Calculated properties

Task: estimate the GGA-PBEsol result for Na2LiInBr2Cl4 (P1).
Answer: mean atomic volume 26.4 Å³ per atom

Q: What does HISS give for AuSn2 (R-3m) (remark: doubtful)?
A: The mean atomic volume is 25.0 Å³ per atom.
When AuSn2 (Pbca) is measured, the volume is 23.88 Å³/atom (diffraction).

Task: estimate the PET-MAD-S 1.6+D3(BJ) (machine-learned potential) result for Na<sub>2</sub>PdC<sub>2</sub> (P-3m1, #164).
Answer: mean atomic volume 17.3 Å³ per atom

Q: What does vdW-DF2 give for Ni<sub>6</sub>FeSb (Cmmm, #65)?
A: The mean atomic volume is 13.1 Å³ per atom.

Q: What does HSE06+D3(BJ) give for PN2F5 (Immm)?
A: The mean atomic volume is 15.5 Å³ per atom.

Task: estimate the GGA-PBEsol result for MgPbSn<sub>4</sub>Se<sub>6</sub> (P2/m, #10).
Answer: mean atomic volume 25.9 Å³ per atom

Q: What does MACE-MPA-0 (machine-learned potential) give for NbV<sub>2</sub>SiC<sub>4</sub> (P3m1, #156)?
A: The mean atomic volume is 11.9 Å³ per atom.

Q: What does PET-MAD-S 1.6 (machine-learned potential) give for NaAcTe<sub>2</sub> (P6<sub>3</sub>/mmc, #194)?
A: The mean atomic volume is 37.2 Å³ per atom.

Q: What does TPSS give for perovskite KZnF<sub>3</sub> (Pm-3m, #221) (at 15 GPa)?
A: The mean atomic volume is 11.9 Å³ per atom.
As measured, KZnF3 (Pm-3m) at ambient pressure has a volume of 13.29 Å³/atom (diffraction).

Q: What does mBEEF give for Be2CdPbSe4 (I-4)?
A: The mean atomic volume is 24.0 Å³ per atom.

Task: estimate the r²SCAN result for ordered FrAu<sub>3</sub>Se<sub>1.5</sub>S<sub>0.5</sub> (Cm, #8).
Answer: mean atomic volume 32.0 Å³ per atom

Task: estimate the r²SCAN result for ordered Zr<sub>0.5</sub>Ti<sub>0.5</sub>CoSi (Imma, #74).
Answer: mean atomic volume 14.1 Å³ per atom

Task: estimate the WC result for antiperovskite Lu<sub>3</sub>InN.
Answer: mean atomic volume 19.8 Å³ per atom
Measurements on it find a volume of 20.39 Å³/atom (diffraction).

Task: estimate the HSE result for MgTlO<sub>6</sub>Cl (P312, #149).
Answer: mean atomic volume 10.7 Å³ per atom

Task: estimate the vdW-DF-cx result for ZrTa2W (P4/mmm).
Answer: mean atomic volume 18.3 Å³ per atom

Task: estimate the PET-OMAD-S (machine-learned potential) result for CdAs<sub>2</sub> (I4<sub>1</sub>22, #98) (-0.8% uniaxial strain along [001]).
Answer: mean atomic volume 24.8 Å³ per atom

Q: What does r2SCAN+rVV10 give for Sn2SSe2Te (P3m1)?
A: The mean atomic volume is 26.9 Å³ per atom.

Q: What does AM05 give for YSc<sub>2</sub>GaO (P4/mmm, #123)?
A: The mean atomic volume is 17.4 Å³ per atom.

Task: estimate the HISS result for Sr<sub>2</sub>EuAl (P4mm, #99).
Answer: mean atomic volume 42.3 Å³ per atom

Task: estimate the r²SCAN result for Hg<sub>6</sub>SSe<sub>2</sub>Te<sub>3</sub> (P3m1, #156).
Answer: mean atomic volume 31.9 Å³ per atom

Q: What does SevenNet-l3i5 (machine-learned potential) give for TaAlF<sub>6</sub> (Fm-3m, #225)?
A: The mean atomic volume is 24.8 Å³ per atom.

Q: What does GGA-PBEsol give for Ca<sub>2</sub>MoCuN<sub>2</sub> (Pmmm, #47) (remark: doubtful: it relaxed to a cell whose proportions differ from the given one's by over 8%)?
A: The mean atomic volume is 16.0 Å³ per atom.

Task: estimate the rVV10 result for Bi<sub>2</sub>Te<sub>3</sub> (C2/m, #12).
Answer: mean atomic volume 36.2 Å³ per atom
In experiments on Bi2Te3 (R-3m), the volume is 33.95 Å³/atom (diffraction).

Task: estimate the r2SCAN+SOC result for Ir<sub>2</sub>CuPtAl<sub>4</sub> (C222, #21).
Answer: mean atomic volume 13.7 Å³ per atom